Simulation summary

Calculations on O4SiSn (space group P2, No. 3) (uniaxial ε_[010] = -4.5%, ε⊥ = 0) with PBEsol yield an energy relative to the unstrained cell of 4.048 meV/atom and a uniaxial stress, positive in tension of -1.807 GPa.
In the lab, RhZr (Pm-3m) shows a volume of 17.24 Å³/atom (diffraction). Calculations on CsCl-type RhZr with PET-OMat-S (machine-learned potential) yield a volume of 17.9 Å³/atom.
Calculations on rubidium tetrachloroferrate(III) (space group P4/mmm, No. 123) with PBEsol (remark: doubtful) yield a largest spin moment on one atom of 3.567 μB.
Calculations on OsNi2Si (space group Fm-3m) with LAK (remark: doubtful: it includes the strain energy of another functional's geometry) yield an energy of formation of 0.21 eV/atom.
With PBE, we obtain for BiNa3O4 (space group I-42m, No. 121) (remark: doubtful) a hole mass (harmonic mean over directions) of 6.101 m_e.
With PBE, we obtain for Al3C5Hf3 (space group P63/mmc, No. 194) (pressurized to 2 GPa) a theoretical band gap of 0.00 eV.
In experiments on Ni (Fm-3m), the longitudinal speed of sound is 5600 m/s, or 5.6 km/s (298 K), the transverse speed of sound is 3 km/s (isotropic) and the Debye temperature is 456 K (calorimetric, specific-heat curve fitting). With MACE-MPA-0 (machine-learned potential), we obtain for nickel (space group Fm-3m, No. 225) a longitudinal speed of sound in a polycrystal of 6.195 km/s, a transverse speed of sound in a polycrystal of 3.261 km/s and an elastic Debye temperature of 489.4 K.
Calculations on Ta5FeB4 (space group P-3m1) with PBE yield a lattice constant a of 3.195 Å and a lattice constant c of 29.52 Å.
With PBE, we obtain for HfZrTi2O8 (space group Pm) (+4.5% shear strain between [100] and [010]) (remark: doubtful: the differences between the cells may be largely numerical noise or rounding) a mean electron mass of 1.70 m_e.
As measured, ZnO (Fm-3m) has a = 4.28 Å (rock salt, high-pressure allotrope) and a density of 6.91 g/cm³ (rock salt). Calculations on rock-salt zinc(II) oxide with PBE yield a lattice constant a of 4.338 Å, a density of 6.620 g/cm³, a mean distance to the nearest neighbour of 2.169 Å, a shortest distance from Zn to its first shell of neighbours of 2.169 Å and a longest distance from Zn to its first shell of neighbours of 2.169 Å.
With PBE, we obtain for CoMgY4 (space group F-43m, No. 216) a largest spin moment on one atom of 0.000 μB.
In experiments on ZnSeO4 (phase not stated), the formation enthalpy is -664.73 kJ/mol (298.15 K, solution calorimetry). With PBE, we obtain for ZnSeO4 (space group Pnma) an energy of formation of -0.90 eV/atom.
Calculations on Cd6SSe4Te (space group P3m1, No. 156) with PET-OMat-S (machine-learned potential) (remark: without LO-TO splitting) yield a top optical phonon of 255 cm-1.
Calculations on a 2D form of zirconium(IV) sulfide with PBE (remark: without LO-TO splitting) yield a top optical phonon of 334 cm-1.
Calculations on a sheet of MoTe2 (-1% biaxial strain in its plane) with PBE (remark: without LO-TO splitting) yield a top optical phonon of 285 cm-1.
With AM05, we obtain for Hg4SSe3 (space group P3m1, No. 156) (biaxial ε∥ = +1.2%, (0001) plane) a volume of 28.2 Å³/atom.
Calculations on titanium monophosphide (space group Fm-3m, No. 225) with r2SCAN yield a density of states within about 0.2 eV of the Fermi level of 0.632 states/eV per atom, a mean Fermi velocity of 5.345 10⁵ m/s, a shear modulus (Hill average) of 91.11 GPa, a Young's modulus (Hill average) of 225.4 GPa, an elastic constant C11 of 336.9 GPa and an elastic constant C12 of 45.63 GPa.
Calculations on AsCd2Cl (space group R3m, No. 160) (biaxial ε∥ = -1.2%, (0001) plane) with PBEsol yield a lattice constant a of 4.363 Å, a lattice constant c of 20.70 Å, a density of 4.895 g/cm³, a mean distance to the nearest neighbour of 2.589 Å, a shortest distance from Cl to its first shell of neighbours of 2.757 Å and a longest distance from Cl to its first shell of neighbours of 2.973 Å.
With PBE0, we obtain for Mg3ZnO4 (space group Pm-3m) a theoretical band gap of 4.69 eV.
Calculations on C3Si3Sn2Zr2 (space group P3m1, No. 156) (pressurized to 6 GPa) with r2SCAN yield a change in volume of -4.586 %.
With PBE, we obtain for NbO8Ti2W (space group Cm, No. 8) a density of states within about 0.4 eV of the Fermi level of 0.166 states/eV per atom.
Calculations on HfSi8Ti3 (space group C222, No. 21) with PET-MAD-S 1.6 (machine-learned potential) yield an energy of formation of -0.50 eV/atom.
Calculations on FeMn2Te3 (space group R32, No. 155) ((0001) in-plane biaxial strain of -2.25%, no out-of-plane cell relaxation) with PBEsol yield a net moment of 1.53 μB/atom.
In the lab, unstrained SiC (6H, P63mc) shows an electron mass of 0.61 m_e. Calculations on moissanite-6H (silicon carbide) (biaxial ε∥ = -1.2%, (11-20) plane) with PBEsol yield a mean electron mass of 0.44 m_e.
With PBE, we obtain for GeSi5W3 (space group Imm2, No. 44) (biaxial ε∥ = +1.6%, (001) plane) a lattice constant a of 3.301 Å, a lattice constant b of 9.914 Å, a lattice constant c of 7.889 Å, a density of 9.835 g/cm³, a mean distance to the nearest neighbour of 2.598 Å and a shortest distance from Ge to its first shell of neighbours of 2.629 Å.
With PBE+U, we obtain for NbO7VZn2 (space group Ima2, No. 46) an energy of formation of -2.22 eV/atom.
Calculations on Mg2O8V3 (space group P31c, No. 159) with PBE+U yield a largest spin moment on one atom of 1.030 μB.
With LDA, we obtain for AlAs2B (space group C2/m, No. 12) (remark: doubtful: it includes the strain energy of another functional's geometry) an energy of formation of 0.04 eV/atom.
Calculations on HfO6Zr2 (space group I4/mmm, No. 139) with LDA yield a theoretical smallest direct gap of 3.555 eV.
Calculations on Al4AsP3 (space group Amm2, No. 38) (+2.4% [010] uniaxial strain) with r2SCAN (remark: doubtful) yield a mean electron mass of 0.33 m_e.
With r2SCAN, we obtain for Al2CdGa2MgO8 (space group Imm2, No. 44) (+1% [100] uniaxial strain) a longest distance from O to its first shell of neighbours of 2.100 Å and a mean transverse strain of -0.297 %.
Calculations on BN2Sc (space group P-62m, No. 189) with LDA (remark: doubtful) yield a density of states within about 0.4 eV of the Fermi level of 0.109 states/eV per atom.